First-principles data

Task: estimate the GW (G0W0 from PBEsol) result for C6H2B2Cl2Se4 (space group P-1) (pressurized to 2 GPa).
Answer: calculated smallest direct gap 4.348 eV

Q: What does hybrid DFT (HSE06) give for Ag2InGaTe4 (space group I-42m)?
A: The calculated band gap is 0.63 eV.
In experiments on AgGa0.5In0.5Te2 (alloy, I-42d), the band gap is 1.14 eV (film, optical absorption).

Q: What does DFT (r2SCAN) give for Ag2CdPbSSe3 (space group Amm2)?
A: The formation energy is -0.30 eV per atom.

Q: What does rev-vdW-DF2 give for TiMoS2Te2 (space group P-6m2) (under biaxial strain of +2.25% in the (0001) plane, other dimensions fixed)?
A: The magnetic moment is 0.04 μB per atom.

Task: estimate the PET-OMat-S (machine-learned potential) result for Ti3NbCo4 (space group R-3m).
Answer: lowest optical phonon at the zone centre (negative if imaginary) 89.12 cm⁻¹

Task: estimate the SevenNet-0 (machine-learned potential) result for Ti6Al2C (space group Fm-3m).
Answer: bulk modulus 124 GPa

Task: estimate the SCAN result for CdSnSeTe (space group P3m1) (remark: doubtful: it includes the strain energy of another functional's geometry).
Answer: formation energy -0.29 eV per atom

Task: estimate the rVV10 result for Zr2NbReS8 (space group Imm2) (ε_[001] = +0.75%, uniaxial).
Answer: calculated band gap 0.00 eV

Task: estimate the DFT-PBEsol result for Ba3CaHf2O8 (space group P-3m1).
Answer: volume 17.7 Å³ per atom

Q: What does DFT (LDA) give for Co3CuSe4S4 (space group C2/m) (+1.5% [010]/[100] shear strain)?
A: The density of states within about 0.4 eV of the Fermi level is 0.651 states/eV per atom.

Task: estimate the DFT-PBEsol result for ZrSnPtTe6 (space group Cm).
Answer: calculated band gap 0.00 eV

Q: What does PBEsol+DMFT give for Co2IrNi3Ga2 (space group P-4m2)?
A: The largest lasting moment of a d shell in the paramagnet is 1.142 μB, the largest instantaneous moment of a d shell is 1.694 μB and the mass enhancement of the quasiparticles is 2.460.

Q: What does hybrid DFT (HSE06) give for LiTaO3 (space group Pnma) (pressurized to 3 GPa)?
A: The lattice constant a is 5.049 Å, the lattice constant b is 8.330 Å, the lattice constant c is 4.676 Å, the density is 7.967 g/cm³, the mean distance to the nearest neighbour is 1.902 Å and the shortest distance from O to its first shell of neighbours is 1.901 Å.
When LiTaO3 (trigonal, R3c) at ambient pressure is measured, the density is 7.451 g/cm³ (293 K).

Task: estimate the DFT-PBEsol result for Ni4GaGe3 (space group R3).
Answer: formation energy -0.31 eV per atom

Task: estimate the hybrid DFT (HSE06) result for WNi4 (space group I4/m).
Answer: bulk modulus 257 GPa

Q: What does DFT (r2SCAN) give for Lu2TaNbO8 (space group P-1)?
A: The lattice constant a is 5.065 Å, the lattice constant b is 5.385 Å, the lattice constant c is 10.51 Å, the density is 8.756 g/cm³ and the mean distance to the nearest neighbour is 1.966 Å.

Q: What does DFT-PBEsol give for In5N2P2Sb (space group I-4m2)?
A: The calculated band gap is 0.00 eV.

Task: estimate the PBEsol+D3(BJ) result for 2H-AlN (+3% [1-100]/[11-20] shear strain).
Answer: calculated smallest direct gap 4.198 eV
When unstrained AlN (P63mc) is measured, the band gap is 6.1 eV (direct).

Q: What does DFT-PBEsol give for AgLi2IrH6 (space group P-3m1)?
A: The calculated band gap is 1.62 eV.

Q: What does DFT (r2SCAN) give for Al7N2P5 (space group I-4m2)?
A: The density is 2.598 g/cm³, the mean distance to the nearest neighbour is 2.193 Å, the lattice constant a is 3.665 Å, the lattice constant c is 35.37 Å and the mean distance from the Al site to its 4 nearest neighbours is 2.237 Å.

Q: What does HSE12 give for GaSeF (space group P63mc)?
A: The calculated smallest direct gap is 1.769 eV and the hole mass (harmonic mean over directions) is 0.235 m_e.

Q: What does r2SCAN+rVV10 give for CO2 (space group Cmce) (pressurized to 0.5 GPa) (remark: doubtful)?
A: The lattice constant b is 4.693 Å, the lattice constant c is 6.377 Å and the change in volume is -3.724 %.

Q: What does DFT-PBEsol give for Cr3Ge (space group Fm-3m) (+0.5% equibiaxial strain in (111))?
A: The lattice constant a is 5.768 Å, the density is 7.913 g/cm³, the mean distance to the nearest neighbour is 2.482 Å, the shortest distance from Ge to its first shell of neighbours is 2.487 Å, the longest distance from Ge to its first shell of neighbours is 2.501 Å and the strain normal to the (111) plane is -0.343 %.
In the lab, unstrained Cr3Ge (cubic, Pm-3n) shows a density of 7.68 g/cm³.

Task: estimate the DFT (r2SCAN) result for WTi3O8 (space group Immm) (+2.4% biaxial strain in the (001) plane).
Answer: calculated band gap 0.00 eV